Computed values

Crystal  Symmetry  Case  Theory  Remark  Highest optical phonon frequency at Γ [cm^-1]  experiment
wurtzite CdS  -  +1% uniaxial strain along [0001]  DFT-r2SCAN  without LO-TO splitting  294  CdS (F-43m): highest zone-centre phonon 246 cm⁻¹ (film, 4.1 nm, 100 K, in situ resonant Raman)
CaB2SnO6  R-3c  -  DFT-r2SCAN  without LO-TO splitting  1254  -
tetragonal BaSrCa2P2O  I4mm, No. 107  +0.5% uniaxial strain along [001]  HISS  without LO-TO splitting  400  -
Pb7Se5Te2  R-3m  -  DFT-PBEsol  without LO-TO splitting  143  -
ZnNiGaAl  P4mm  -  DFT-HSE06  without LO-TO splitting  352  -
trigonal Y3PS2  P-3m1, No. 164  -  PET-OMat-S (machine-learned potential)  without LO-TO splitting  297  -
orthorhombic ordered Cd0.75Hg0.25S0.75Te0.25  Pmm2, No. 25  -  DFT-PBEsol  without LO-TO splitting  268  -
cubic Cs2NaIrCl6  Fm-3m, No. 225  -  DFT-PBEsol  without LO-TO splitting  336  -
tetragonal W5Fe  P4/mmm, No. 123  -  DFT-HSE06  without LO-TO splitting  273  -
hexagonal AlSb  P6_3/mmc, No. 194  +2% biaxial strain in the (0001) plane  DFT (LDA)  without LO-TO splitting  301  unstrained AlSb (F-43m): highest zone-centre phonon 319 cm⁻¹ (infrared reststrahlen reflectivity)
orthorhombic NaC  Immm, No. 71  -  DFT-PBEsol  without LO-TO splitting  1866  NaC (I41/acd): highest zone-centre phonon 1845 cm⁻¹ (powder, Raman)
AgCuIn2Te4  I-4  at 1 GPa  DFT-HSE06  without LO-TO splitting  178  -
Pt4Pd6LiCu  I4/mmm  -  DFT-PBEsol  without LO-TO splitting  427  -
cubic YTiPdCu  F-43m, No. 216  -  SevenNet-0 (machine-learned potential)  without LO-TO splitting  176  -
monoclinic Nb6C5  -  -  DFT-r2SCAN  without LO-TO splitting  696  -
B2 LaZn  -  -  DFT-HSE06  without LO-TO splitting  115  -